Calculated properties

[rev-vdW-DF2] WMo3Se8 (Pmm2, No. 25), ε_biax = -3.6% in the (010) plane: V/N = 19 Å3/atom
[MACE-MPA-0+D3(BJ) (machine-learned potential)] CuPbF6 (P-1, No. 2): V/N = 14 Å3/atom
[PBE+D3(BJ)] WReS4 (P-6m2), at 2 GPa: V/N = 17 Å3/atom
[PBE] Zr4C3N (R-3m), +1.6% biaxial strain in the (10-10) plane: V/N = 13 Å3/atom
[PBEsol] CdZn4S4Se (R3m, No. 160): V/N = 21 Å3/atom
[PBE+D3(BJ)] WMoSe4 (P-6m2, No. 187), ε_biax = +1.5% in the (0001) plane: V/N = 20 Å3/atom
[revTPSS] cubic PbHfO3 (Pm-3m, No. 221), Pmmm initial structure: V/N = 14 Å3/atom [experiment: PbHfO3 (Pbam): volume 13.97 Å³/atom (diffraction)]
[TPSS] cubic PbTiO3, initial space group: Pm-3m: V/N = 12 Å3/atom [experiment: PbTiO3 (P4mm): volume 12.66 Å³/atom (90 K, diffraction)]
[PBEsol] Ni2AgCuPd2 (Amm2, No. 38): V/N = 15 Å3/atom
[PBEsol] Zn2PdAl (F-43m): V/N = 14 Å3/atom
[PBEsol] Ga2PSb (P-4m2, No. 115), P-4m2 ordering, 50% unlike pairs: V/N = 24 Å3/atom
[PET-MAD-S 1.6+D3(BJ) (machine-learned potential)] AlBNP (P-6m2), -4.5% uniaxial strain along [11-20]: V/N = 14 Å3/atom
[rev-vdW-DF2] MgSn3O4 (I4mm, No. 107): V/N = 18 Å3/atom
[PBEsol] TaNb5C5 (Cm, No. 8): V/N = 12 Å3/atom
[GFN1-xTB (tight binding)] cubic AlAs: V/N = 22 Å3/atom [experiment: volume 22.67 Å³/atom (diffraction)]
[r2SCAN] Ta2CSi (R-3m, No. 166): V/N = 14 Å3/atom
[MS2] rock-salt HfC: V/N = 12 Å3/atom
[PBE+D3(BJ)] B1 GaAs: V/N = 19 Å3/atom [experiment: GaAs (F-43m): volume 22.59 Å³/atom (diffraction)]
[PBE] RhRu2Al3 (P-3m1, No. 164): V/N = 14 Å3/atom
[MACE-MPA-0 (machine-learned potential)] monoclinic AlNbO4, -1.2% uniaxial deformation along [100]: V/N = 12 Å3/atom
[PW91] stannite-type Cu2HgSiTe4, +0.75% uniaxial deformation along [110]: V/N = 29 Å3/atom
[MACE-MPA-0 (machine-learned potential)] NaYC2O6 (C2, No. 5), -0.8% uniaxial deformation along [100]: V/N = 12 Å3/atom
[PBEsol] Li3P (Fm-3m, No. 225): V/N = 13 Å3/atom [experiment: Li3P (P63/mmc): volume 14.63 Å³/atom (167 K, diffraction)]
[r2SCAN] Au2SiP2 (Cmcm), at 3 GPa: V/N = 19 Å3/atom
[PBE] ZnV2P4O14 (P-1, No. 2): V/N = 12 Å3/atom
[PBEsol] Sc2InAlN4 (Pmmm), +1.5% biaxial strain in the (001) plane: V/N = 11 Å3/atom
[PBE] Y2O2Te (I4/mmm): V/N = 19 Å3/atom
[PBEsol] Hf2ZrCN (R3m, No. 160), ε_biax = -0.5% in the (0001) plane: V/N = 14 Å3/atom
[PET-MAD-S 1.6 (machine-learned potential)] Ru2B3 (P63/mmc, No. 194), ε_biax = +0.5% in the (0001) plane: V/N = 9 Å3/atom [experiment: unstrained Ru2B3 (P63/mmc): volume 9.36 Å³/atom (diffraction)]
[PBE] Y3Al2 (P42/mnm, No. 136), +2.4% uniaxial deformation along [001]: V/N = 26 Å3/atom
[rigid-ion Morse (force field)] SnSiO4 (F-43m, No. 216): V/N = 23 Å3/atom
[PBE] otavite (CdCO3), ε_biax = +0.75% in the (10-10) plane: V/N = 12 Å3/atom [experiment: unstrained CdCO3 (R-3c): volume 11.39 Å³/atom (diffraction)]